DFT results

| Formula | Space group | Method | ΔHf [eV/atom] | lab value |
|---|---|---|---|---|
| MgAgAs-type LuAuSn | - | BEEF-vdW | -0.69 | - |
| ζ-V2O5 | C2/m, no. 12 | r2SCAN meta-GGA | -2.44 | V2O5 (Pmmn): formation enthalpy = -1551 kJ/mol, or -2.296 eV/atom (powder, 298 K, standard enthalpy quoted from the CRC Handbook) |
| orthorhombic AlSiP3 | Pnma, no. 62 | r2SCAN meta-GGA | -0.38 | - |
| hexagonal SrSn5 | P6/mmm, no. 191 | r2SCAN meta-GGA | -0.20 | - |
| orthorhombic NiNbTe2 | Pmna, no. 53 | r2SCAN+rVV10 | -0.49 | - |
| cubic Li3PS4 | I-43m, no. 217 | r2SCAN meta-GGA | -1.01 | - |
| BiAsO4 | I41/a | r2SCAN meta-GGA | -1.43 | BiAsO4 (phase not stated): formation enthalpy = -795.21 kJ/mol (298.15 K) |
| cubic NaPd3N | Pm-3m, no. 221 | r2SCAN meta-GGA | 0.03 | - |
| monoclinic LiZnSiPN4 | Pc, no. 7 | r2SCAN+rVV10 | -1.02 | - |
| tetragonal Sr2Mg2Sb3As | P4mm, no. 99 | r2SCAN meta-GGA | -0.91 | - |
| Cs2CeF6 | Fm-3m | DFT (PBEsol) | -3.31 | - |
| trigonal Na2LiNdBi2 | P3m1, no. 156 | r2SCAN+rVV10 | -0.74 | - |
| tetragonal Na3AgSe2 | P-4m2, no. 115 | HSE06 hybrid DFT | -0.93 | - |
| NaGeTaO5 | C2/c | r2SCAN meta-GGA | -2.50 | - |
| orthorhombic V2C | Pnnm, no. 58 | r2SCAN meta-GGA | -0.57 | V2C (phase not stated): formation enthalpy = -147.28 kJ/mol, or -0.50881 eV/atom (298 K) |
| La2SnSbTe2 | P-4m2 | r2SCAN+rVV10 | -1.39 | - |
| tetragonal Y2MgGa2 | P4/mbm, no. 127 | DFT (PBE) | -0.57 | - |
| orthorhombic K2Li3AlSe4 | C222, no. 21 | r2SCAN meta-GGA | -1.43 | - |
| Li5Pt3Sb3 | P63/mmc | r2SCAN meta-GGA | -0.71 | - |
| orthorhombic Zn2SbBF4 | Pna2_1, no. 33 | r2SCAN+rVV10 | -2.02 | - |
| rhombohedral KGeBr3 | R3c, no. 161 | r2SCAN+rVV10 | -1.14 | - |
| orthorhombic Ba2Sr2Sn3Si | Imm2, no. 44 | DFT (PBEsol) | -0.65 | - |
| monoclinic GaTeBr3Cl4 | Cm, no. 8 | r2SCAN+D4 | -0.88 | - |
| tetragonal InPb2Bi | P4/mmm, no. 123 | r2SCAN+rVV10 | 0.03 | - |
| monoclinic YAs2P3 | P2_1/m, no. 11 | r2SCAN meta-GGA | -0.60 | - |
| Rb2Bi2O5 | P4/mmm | r2SCAN meta-GGA | -1.29 | - |
| orthorhombic ScHfNi2H6 | Amm2, no. 38 | r2SCAN meta-GGA | -0.48 | - |
| CsSnBi | P-6m2 | r2SCAN+rVV10 | -0.38 | - |
| monoclinic K3BAs2 | C2/c, no. 15 | r2SCAN+rVV10 | -0.50 | - |
| monoclinic NaBi5S8 | C2/m, no. 12 | r2SCAN+rVV10 | -0.57 | - |
| trigonal CsTlO | P3m1, no. 156 | r2SCAN+rVV10 | -1.04 | - |
| CaSiBr | P-3m1 | DFT-LDA | -1.22 | - |